Simulation summary

linear response in r2SCAN gives tetragonal MoIr (space group P4/mmm) an electron-phonon coupling constant λ of 0.38.
linear response in PBEsol predicts that tetragonal Ti3Nb3HgIn (space group P4mm) has an electron-phonon coupling constant λ of 0.43.
linear response in PBEsol gives YIr2Al (space group R-3m) an electron-phonon coupling constant λ of 0.50.
linear response in PBEsol predicts that L21 ScAu2In has an electron-phonon coupling constant λ of 0.65.
linear response in PBEsol gives hexagonal SrPt3Be2 (space group P6/mmm) an electron-phonon coupling constant λ of 0.28.
linear response in PBEsol predicts that orthorhombic CaZn (space group Cmcm) has an electron-phonon coupling constant λ of 0.40.
linear response in PBEsol gives cubic CuBe (space group P2_13) an electron-phonon coupling constant λ of 0.65.
linear response in PBEsol gives tetragonal CaAl4 (space group I4/mmm) an electron-phonon coupling constant λ of 0.44.
linear response in PBEsol predicts that tetragonal La2BeN2 (space group I4/mmm) has an electron-phonon coupling constant λ of 0.84.
linear response in PBEsol predicts that orthorhombic Zr2ZnN (space group Cmcm) has an electron-phonon coupling constant λ of 0.67.
linear response in PBEsol predicts that monoclinic Mg3Ir2H5 (space group Cm) has an electron-phonon coupling constant λ of 0.34.
linear response in PBEsol gives Ra2AuPb (space group Fm-3m) an electron-phonon coupling constant λ of 0.53.
linear response in PBEsol gives tetragonal Cs2AgGeBr4Cl2 (space group I4/mmm) an electron-phonon coupling constant λ of 0.71.
linear response in PBEsol predicts that B2 ScMg (space group Pm-3m) has an electron-phonon coupling constant λ of 0.33.
linear response in PBEsol gives hexagonal BaAg2 (space group P6/mmm) an electron-phonon coupling constant λ of 0.23.
linear response in r2SCAN gives hexagonal LiAl3 (space group P6_3/mmc) an electron-phonon coupling constant λ of 0.47.
linear response in PBEsol predicts that tetragonal RhPb2 (space group I4/mcm) has an electron-phonon coupling constant λ of 0.52.
linear response in PBEsol predicts that rock-salt TaC (space group Fm-3m) has an electron-phonon coupling constant λ of 0.76. In the lab, TaC (Fm-3m) shows an electron–phonon coupling constant of 0.62.
linear response in r2SCAN gives tetragonal Nb2Se (space group P4/nmm) an electron-phonon coupling constant λ of 0.92.
linear response in PBEsol predicts that cubic Mo3Re (space group Fm-3m) has an electron-phonon coupling constant λ of 1.00. Experimentally, Mo0.75Re0.25 (alloy, Im-3m) has an electron–phonon coupling constant of 0.742 (by McMillan's formula, McMillan formula).
linear response in PBEsol gives cubic RuOsSi2 (space group Fm-3m) an electron-phonon coupling constant λ of 0.16.
linear response in PBEsol gives hexagonal NaSn2 (space group P6/mmm) an electron-phonon coupling constant λ of 0.69.
linear response in PBEsol gives trigonal La6YTh (space group P3m1) an electron-phonon coupling constant λ of 1.42.
linear response in r2SCAN gives orthorhombic Nb2MoGe (space group Ama2) an electron-phonon coupling constant λ of 0.48.